crystal, symmetry, system, method, remark, result, experiment
ZnMnCrO4, C2/c, -, r²SCAN, -, density 5.37 g/cm³; energy above competing phases 11 meV/atom; cohesive energy 4.92 eV/atom, ZnMnCrO4 (I41/amd): density = 5180 kg/m³
Cs2Mn3Te4, "Ibam, orthorhombic", -, r2SCAN+rVV10, -, bulk modulus 22 GPa, -
K2PdO3, "C2/m, monoclinic", -, GGA-PBE, -, density 4.40 g/cm³; energy above competing phases 114 meV/atom; cohesive energy 3.35 eV/atom, "K2PdO3 (orthorhombic): density = 3.6 g/cm³ (single crystal, X-ray density, X-ray diffraction)"
CsAgMnO3, "P2_1/m, monoclinic", -, HSE06, -, largest atomic moment 2.61 μB; magnetisation 0.00 T; lead of parallel spins over the best other order -73 meV per magnetic atom, -
RbIO3, "R3m, rhombohedral", -, HSE06, -, volume 19.3 Å³/atom, RbIO3 (Pm-3m): volume = 18.47 Å³/atom (diffraction)
RbKIn2Se4, "P4/mcc, tetragonal", -, HSE06, -, calculated band gap 2.70 eV, -
O3-KCrS2, -, start: HSE06, derived from spin-polarised G₀W₀@HSE06, -, widening of HSE06's gap by G0W0 0.84 eV, -
TlAlF4, I4/mcm, -, GGA-PBE, -, density 5.80 g/cm³; energy above competing phases -9 meV/atom; cohesive energy 4.65 eV/atom, "TlAlF4 (tetragonal, P4/mmm): density = 6.09 g/cm³"
α-AgVO3, C2/c, -, HSE06, -, calculated least direct gap 3.35 eV, -
ZnNiPt2O6, Cmmm, -, HSE06, -, calculated least direct gap 2.75 eV, -
CaAg, "Cmcm, orthorhombic", -, r²SCAN, -, volume 26.8 Å³/atom, volume = 27.05 Å³/atom (diffraction)
RhPd4Zn5, "P4/m, tetragonal", spin-unpolarized, r²SCAN, -, volume 13.8 Å³/atom, -
LuZn3N3, "P6_3/mmc, hexagonal", -, HSE06, -, magnetic moment 0.00 μB/atom, -
CsAgRe2O8, P-3m1, -, HSE06, -, calculated least direct gap 4.84 eV; calculated band gap with spin-orbit coupling 4.70 eV; density 4.51 g/cm³; energy above competing phases -1 meV/atom, -
HgMn2O4, "I4_1/amd, tetragonal", -, r2SCAN+U, -, volume 12.3 Å³/atom, -
beta-Er2Si2O7, -, -, GW (G₀W₀@r2SCAN), 4f levels left out, calculated band gap 7.72 eV, -
LaIr3B2, "P6/mmm, hexagonal", -, r²SCAN, -, shear modulus 115 GPa; Young's modulus 299 GPa, -
K2HgO2, "I4/mmm, tetragonal", -, HSE06, -, calculated band gap 3.42 eV, -
Li2MnSe2, "Pmma, orthorhombic", "double counting: following, kelvin: 600", PBEsol+DMFT at 600 K, -, "magnetic ions' share of the states at the poorer edge of the gap by DMFT, taken as 0 if there is no gap or a wide band sets it 30 %", -
La2TeI2, R-3m, -, r2SCAN+rVV10, -, formation energy -1.70 eV/atom, -
CeNb3O9, "Pmmm, orthorhombic", -, r²SCAN, the magnetic order is undecided, largest atomic moment 0.89 μB; magnetisation 0.00 T; size of the spin polarisation at Fermi level 0.0 %; lead of parallel spins over the best other order -3 meV per magnetic atom, -
Li2MoO2F, Cmc21, -, r2SCAN+U, -, formation energy -2.39 eV/atom, -
Sr3Fe2O4Cl2, "I4/mmm, tetragonal", -, r²SCAN, -, volume 16.5 Å³/atom, -
Sc2Pd2Pb, "P4/mbm, tetragonal", -, r²SCAN, -, density 8.70 g/cm³; cohesive energy 4.62 eV/atom; states at Fermi level 0.54 per eV per atom, -
LaNi2Pt3, "P6/mmm, hexagonal", -, r²SCAN, the magnetic order is undecided, magnetic moment 0.00 μB/atom, -
LiMnIO6, "P312, trigonal", -, r²SCAN, -, spin polarisation of a current along its best direction 0.0 %; largest altermagnetic splitting 0.00 eV; mean altermagnetic splitting 0.000 eV, -
CsCuMnF6, "C2/c, monoclinic", -, r²SCAN, -, formation energy -2.62 eV/atom, -
Ti4CCl4, "P2/m, monoclinic", -, r2SCAN+D4, -, largest atomic moment 0.51 μB; magnetisation 0.00 T; size of the spin polarisation at Fermi level 0.0 %; lead of parallel spins over the best other order -3 meV per magnetic atom, -
VIr3Ge4, "Pm, monoclinic", -, r²SCAN, -, shear modulus 71 GPa; Young's modulus 186 GPa, -
BaHgCdAs2, "I-4m2, tetragonal", -, r2SCAN+rVV10, -, density 7.67 g/cm³; energy above competing phases 78 meV/atom; cohesive energy 2.71 eV/atom; states at Fermi level 0.03 per eV per atom, -
Mg3OsH6, "Cm, monoclinic", -, r²SCAN, -, formation energy -0.29 eV/atom, -
CaCuSn, "Imm2, orthorhombic", -, r²SCAN, -, top edge of the filled d states -2.33 eV, -